Computed values

compound	symmetry	system	method	average volume per atom [A^3/atom]	observed
cubic lanthanum aluminate	-	-	r2SCAN	10.8	volume = 11.11 Å³/atom (diffraction)
Ga3AgAsPSe2	Pm, No. 6	periodic 2/2 multilayer	PBEsol	22.8	-
CdMg3Ca4	Im-3m, No. 229	-	r2SCAN	30.3	-
titanium nitride	-	-	PBEsol	9.3	volume = 9.49 Å³/atom (diffraction)
Ni2GaSnAl	P2/m	1 + 1 superlattice	HSE06	14.9	-
cubic calcium zirconate	-	-	AM05	13.9	volume = 12.99 Å³/atom (diffraction)
rock-salt ZnS	Fm-3m	-	HSE06	16.4	ZnS (4-layer polytype, P63mc): volume = 19.81 Å³/atom (diffraction)
AuAgCa4O6	C2/m, No. 12	periodic 1/1 multilayer	SevenNet-l3i5 (machine-learned potential)	14.3	-
SiGeS4	P-3m1	2 + 2 superlattice	r2SCAN+D3(BJ)	18.9	-
chalcopyrite AgInS2	I-42d	-	PET-MAD-S 1.6 (machine-learned potential)	24.6	volume = 24.16 Å³/atom (diffraction)
CdPb2Se3	Immm, No. 71	-	HSE06	27.3	-
InNi2La	Pmma, No. 51	-	PBEsol	18.7	-
Mg4Cd2S2Te3Se	Cm, No. 8	-	PET-OMAD-S (machine-learned potential)	28.7	-
In4AuAg	P4/nbm, No. 125	periodic 1/1 multilayer	PBEsol	21.7	-
yttrium dialuminide	Fd-3m, No. 227	-	r2SCAN-L	19.8	-
FeCoC	P21212	2 + 2 superlattice	PBEsol	8.9	-
Zr6Ge2N	P-31m, No. 162	-	r2SCAN	20.5	-
Ca4Pt4ZnCd	Pmmn	2 + 2 superlattice	HSE06	21.9	-
K2BrCl	P4/mmm, No. 123	periodic 1/1 multilayer	r2SCAN	33.7	-
BeHgGe2As4	I-4	-	HSE06	22.4	-
SnTi4Sb	P-6m2, No. 187	periodic 1/1 multilayer	PBEsol	17.6	-
AlB2-type yttrium disilicide	-	-	LDA	18.1	volume = 17.53 Å³/atom (diffraction)
GaLiCo4Ge2	P4/mmm, No. 123	periodic 1/1 multilayer	r2SCAN	11.2	-
CaCdGa3	I-4m2	-	PBEsol	20.5	-
Cu3PdMg2	R-3m, No. 166	-	PBEsol	14.6	-
AuPd3Fe2	Cmmm, No. 65	-	PET-OMat-S (machine-learned potential)	14.8	-
Y2Ag2SiGe	P-6m2	1 + 1 superlattice	r2SCAN+SOC	21.0	-
TiNbC	P-3m1	2 + 2 superlattice	MACE-MPA-0 (machine-learned potential)	13.8	-
TaTiSi	P4/nbm	2 + 2 superlattice	r2SCAN	15.7	-
PtNiMo2	Pmm2, No. 25	periodic 1/1 multilayer	r2SCAN	14.1	-
monoclinic barium bismuthate	C2/m, No. 12	-	HSE06	16.4	volume = 16.51 Å³/atom (diffraction)
SrNaSb	F-43m, No. 216	-	PBEsol	36.1	-